Benchmark for C4H6Cl4N2Zr (P21/c)

Volume
- expt.: 16.46 Å³/atom (diffraction)
- calculated, r2SCAN+rVV10: 15.14 Å³/atom